Computed values

Crystal; Symmetry; System; measured; Functional; Remark; Result
MgV2O6; C2/m; -1.6% biaxial strain in the (010) plane; MgV2O6 (C2/m): a = 9.28, b = 3.501, c = 6.731 Å (powder, X-ray diffraction, on the paper's own axes); HSE; -; "lattice parameter a 9.800 Å; lattice parameter b 3.518 Å; cell length c 6.821 Å; ρ 3.171 g/cm3; nearest-neighbor distance averaged over all atoms 1.718 Å; shortest V nearest-neighbour distance 1.609 Å"
delta-YH2; -; -; formation enthalpy = -54 kcal/mol (298.15 K); HSE; -; formation enthalpy -0.80 eV per atom
cubic Mg2NiAg; Fm-3m; -; -; EAM (force field); -; volume 18.3 Å^3/atom
trigonal Ba2Mg2O2SeTe; P3m1; -; -; GGA-PBEsol; -; volume 25.0 Å^3/atom
Zr3GeO8; I-42m; -; volume = 10.91 Å³/atom (diffraction); GGA-PBEsol; -; volume 10.9 Å^3/atom
rhombohedral LiScSn2O6; R3; -; -; rigid-ion Morse (force field); without LO-TO splitting; highest phonon wavenumber at q = 0 (without LO–TO splitting) 793 1/cm
monoclinic Ca2SnF8; C2/m; -; -; PET-MAD-S 1.6 (machine-learned potential); -; volume 13.9 Å^3/atom
orthorhombic Ca2Pt5AuAl4; Cmmm; +1.5% uniaxial strain along [001], other dimensions held; -; r²SCAN; doubtful; "electronic density of states near the Fermi level (within about 0.4 eV) 0.295 states/eV per atom; strain-induced change in total energy 3.565 meV/atom"
Ba2SrMg2As4; C2/m; -; -; GAM; -; volume 30.1 Å^3/atom
tetragonal HfTiIr2Zn2Ga2; P-4m2; -; -; GGA-PBEsol; -; volume 14.8 Å^3/atom
RuRh2Al4; Cmmm; -; -; GGA-PBEsol; -; "lowest q = 0 optical phonon frequency ν_opt (minus sign if imaginary) 98.10 1/cm; electron-phonon coupling parameter 0.301; average distance an electron travels between collisions at room temperature 10.87 nm"
monoclinic ZnInGa3; Cm; -; -; HSE; -; lowest q = 0 optical phonon frequency ν_opt (minus sign if imaginary) 38.36 1/cm